Calculated properties

InGaN2 [P3m1], -3% uniaxial strain along [0001], other dimensions held by GFN1-xTB (tight binding) → energy relative to the unstrained cell 7.218 meV/atom, uniaxial stress, positive in tension -5.214 GPa
TaPt2 [Cmcm], +0.75% uniaxial strain along [100] by MACE-MPA-0 (machine-learned potential) (remark: without LO-TO splitting) → highest zone-center phonon 166 cm⁻¹
Sn2SeTe [R-3m] by HSEsol → theoretical band gap 0.00 eV
LuSbO4 [I41/a] by DFT-PBEsol → volume 12.0 Å³ per atom
LiSrP [R-3m] by PET-OMat-S (machine-learned potential) → formation energy -0.91 eV per atom
sodium aluminum molybdate [P-3m1] by DFT-PBEsol → volume 14.0 Å³ per atom; vs expt.: NaAlMo2O8 (C2/c): volume 14.07 Å³/atom (diffraction)
TlTeS [P1] by DFT-PBEsol → bulk modulus 19 GPa
Zr3Mg [Pmmm] by DFT-PBEsol → formation energy 0.03 eV per atom
NaRhF6 [R-3] by DFT-PBEsol → elastic constant C13 5.96 GPa, elastic constant C33 18.39 GPa, elastic constant C44 11.12 GPa, largest spin moment on one atom 1.033 μB, Poisson's ratio (Hill average) 0.115, longitudinal speed of sound in a polycrystal 2.022 km/s
ReTiMo2Te8 [Pmm2] by DFT-PBEsol → magnetic moment 0.00 μB per atom
Hf2Nb2CN3 [Pmmm] by DFT (LDA) (remark: doubtful: it includes the strain energy of another functional's geometry) → formation energy -1.65 eV per atom
Mg2ZnPb3Se3Te3 [P31m] by HISS → transverse speed of sound in a polycrystal 1.667 km/s, elastic Debye temperature 177.1 K
Sn4S6TeSe [P3m1] by DFT-r2SCAN (remark: doubtful) → mean electronic relative permittivity 7.863, long-wavelength refractive index (mean over directions) 2.804
H3F2 [P1], at 4.5 GPa by r2SCAN+D3(BJ) → lattice constant b 3.410 Å, density 1.780 g/cm³, shortest distance from H to its first shell of neighbours 0.738 Å, change in volume -31.34 %
Cu2SiS2Te [Imm2] by DFT-PBEsol → volume 19.6 Å³ per atom
AgBiO2 [C2/m] by DFT-HSE06 → theoretical band gap 2.69 eV
YHfN2 [R-3m] by PET-OMat-S (machine-learned potential) → elastic constant C44 156.9 GPa, Poisson's ratio (Hill average) 0.210, longitudinal speed of sound in a polycrystal 6.454 km/s, transverse speed of sound in a polycrystal 3.908 km/s, elastic Debye temperature 547.8 K
Ga2B2As3Sb [R3m], on the lattice of Ga2B2P3Sb by DFT-r2SCAN (remark: without LO-TO splitting) → highest zone-center phonon 714 cm⁻¹
Ag3NbSe4 [P-43m] by PET-MAD-S 1.6+D3(BJ) (machine-learned potential) → formation energy -0.43 eV per atom
Pt3Ge [Pm-3m], on the lattice of Ni3Ge by PET-OMat-S (machine-learned potential) (remark: without LO-TO splitting) → highest zone-center phonon 351 cm⁻¹
Hf2TaC2N [I4mm] by AM05 → density of states within about 0.2 eV of the Fermi level 0.261 states/eV per atom
L12 Ni3Co by DFT-HSE06 → magnetic moment 1.04 μB per atom; vs expt.: Co0.25Ni0.75 (alloy, Fm-3m): saturation moment per atom 0.89 μB
PbZn3S2Te2 [R3m], on the lattice of CdZn3S2Te2 by DFT-PBEsol → lowest optical phonon at the zone centre (negative if imaginary) -25.00 cm⁻¹
V2In [I4/mmm] by vdW-DF3-opt1 → volume 15.6 Å³ per atom